DFT results

Q: What does r2SCAN+U give for Cr$_2$Ge$_2$O$_7$ (C2/m)?
A: The volume is 11 Å³/atom.

Q: What does r²SCAN give for Sr$_3$Pd$_2$Al$_4$ (C2/m)?
A: The volume is 26 Å³/atom.

Q: What does r²SCAN give for NpZn$_3$As$_3$ (R-3)?
A: The volume is 22 Å³/atom.

Task: estimate the r²SCAN result for Fe$_4$AuAl$_5$ (P4/mmm).
Answer: volume 13 Å³/atom

Q: What does r2SCAN+rVV10 give for Rb$_5$AuI$_4$ (I4/mmm)?
A: The volume is 47 Å³/atom.

Task: estimate the r²SCAN result for Ta$_4$InC$_2$S (P-6m2).
Answer: volume 15 Å³/atom

Task: estimate the r²SCAN result for Ag$_2$AlF$_5$ (Cmcm).
Answer: volume 13 Å³/atom

Q: What does r²SCAN give for BaIrAl$_3$ (Imma)?
A: The volume is 22 Å³/atom.

Task: estimate the r²SCAN result for La$_2$Pd$_4$AgGa$_3$ (P-4m2).
Answer: volume 20 Å³/atom

Task: estimate the r²SCAN result for Sn3SbAs4 (Cmmm).
Answer: volume 24 Å³/atom

Task: estimate the r2SCAN+rVV10 result for Rb$_2$NbTe$_2$S (P-1).
Answer: volume 39 Å³/atom

Task: estimate the r²SCAN result for Y4Pt5Zn (C2/m).
Answer: volume 20 Å³/atom

Q: What does r2SCAN+rVV10 give for C12H18N4O2 (C2/c)?
A: The volume is 8 Å³/atom.

Task: estimate the r2SCAN+rVV10 result for RbK2PbCl5 (Immm, orthorhombic).
Answer: volume 35 Å³/atom

Q: What does r²SCAN give for CePt$_4$P$_2$ (Pnma)?
A: The volume is 17 Å³/atom.
Measurements on CePt4P2 (Pnma) find a volume of 16.82 Å³/atom (295 K, diffraction).

Task: estimate the r²SCAN result for Fe$_2$Co (P-3m1).
Answer: volume 11 Å³/atom

Q: What does r2SCAN+U give for Co$_2$MnV$_3$(PO$_4$)$_6$ (P1)?
A: The volume is 12 Å³/atom.

Task: estimate the r2SCAN+rVV10 result for Ce6PaS12 (R-3).
Answer: volume 26 Å³/atom

Q: What does r²SCAN give for ZrTiZnN (Cmcm)?
A: The volume is 14 Å³/atom.

Task: estimate the r²SCAN result for Ca2BN2Cl (R-3m).
Answer: volume 18 Å³/atom
In experiments on Ca2BN2Cl (Pnma), the volume is 16.94 Å³/atom (diffraction).

Task: estimate the r2SCAN+rVV10 result for C$_{26}$H$_{34}$N$_4$O$_6$S$_2$ (P-1).
Answer: volume 9 Å³/atom

Q: What does r2SCAN+rVV10 give for NaAgSnSe$_3$ (P2$_1$/m)?
A: The volume is 25 Å³/atom.

Task: estimate the r²SCAN result for Co$_3$PdGa$_4$ (Pmmm).
Answer: volume 13 Å³/atom

Task: estimate the r2SCAN+rVV10 result for KTl2GaCl6 (P-3m1).
Answer: volume 31 Å³/atom